orthorhombic Hg2Sn2STe3 [Pmmm], lattice fixed to that of Pb2Sn2STe3 by r²SCAN => mean distance to the nearest neighbour 3.054 Å, mean distance from the Hg site to its 6 nearest neighbours 3.168 Å
tetragonal silicon disulfide [I4/mcm] by SCAN+rVV10 => volume 25.9 Å³/atom; vs measured: SiS2 (I-42d): volume = 21.34 Å³/atom (diffraction)